DFT results

With DD-RSH-CAM, we obtain for lithium metasilicate (C222_1) a calculated energy gap of 9.97 eV.
Measurements on CdBr2 (R-3m) find a band gap of 4.5 eV. Calculations on CdBr2 (I-42d) with DFT-HSE06 yield a calculated energy gap of 3.74 eV.
Calculations on La2GeI2 (R-3m) with DFT-HSE06 yield a calculated energy gap of 0.70 eV.
Measurements on BiSeBr (Pnma) find an optical gap of 1.5 eV (light polarised E parallel to c). Calculations on BiSeBr (Pnma) with DFT-HSE06 yield a calculated energy gap of 2.20 eV.
With DD-r2SCANH with spin-orbit coupling, we obtain for CsVO2(OH)2 (Fdd2) a calculated energy gap of 7.83 eV.
Calculations on Cu3MgScSe4 (P-43m) with DD-r2SCANH with spin-orbit coupling yield a calculated energy gap of 2.62 eV.
With r2SCAN+rVV10, we obtain for Ni2ZrTe4 (P-3m1) a calculated energy gap of 0.00 eV.
With DFT-HSE06, we obtain for K3BO3 (P2_1/c) a calculated energy gap of 4.83 eV.
Calculations on YAsO3 (P-1) with r2SCAN+rVV10 yield a calculated energy gap of 2.99 eV.
Calculations on NaHgF3 (Pnma) with DFT-HSE06 yield a calculated energy gap of 2.85 eV.
With HSE06+D3, we obtain for Zn2ZrTiN4 (Pc) a calculated energy gap of 3.64 eV.
With DFT-HSE06, we obtain for LiSbO3 (Fddd) a calculated energy gap of 4.73 eV.
Calculations on Na2SnS3 (C2/m) with DFT-HSE06 yield a calculated energy gap of 2.60 eV.
Experiment gives Bi4Si3O12 (I-43d) an optical gap of 4.35 eV (single crystal, transmission cut-off wavelength). Calculations on Bi4Si3O12 (I-43d) with G0W0 with spin-orbit coupling yield a calculated energy gap of 5.55 eV.
With DFT-HSE06, we obtain for Na3MoO4Cl (P4/nmm) a calculated energy gap of 5.88 eV.
Calculations on potassium orthovanadate (P2_13) with DFT-HSE06 yield a calculated energy gap of 5.74 eV.
With r2SCAN+rVV10, we obtain for Ti2RuPd (Fm-3m) a calculated energy gap of 0.00 eV.
Calculations on Rb2CaHf11N16 (P-3m1) with DFT-HSE06 yield a calculated energy gap of 2.62 eV.
Calculations on Nd3CuAl5 (P-62m) with DFT-r2SCAN (remark: 4f levels left out) yield a calculated energy gap of 0.00 eV.
With r2SCAN+rVV10, we obtain for BaSeS (P4/mmm) a calculated energy gap of 1.35 eV.
In the lab, MgSiO3 (enstatite, Pbca) shows a band gap of 8.8 eV (300 K, normal-incidence specular reflectance). Calculations on orthorhombic magnesium metasilicate perovskite with evGW0 yield a calculated energy gap of 9.85 eV.
With r2SCAN+rVV10, we obtain for Li2Nb8Rh7Pt2 (R-3m) a calculated energy gap of 0.00 eV.
When BiI3 (R-3) is measured, the band gap is 1.7 eV. With HSE06+D3, we obtain for rhombohedral bismuth triiodide a calculated energy gap of 3.03 eV.
With rev-vdW-DF2, we obtain for cesium tantalate (R-3) a calculated energy gap of 4.15 eV.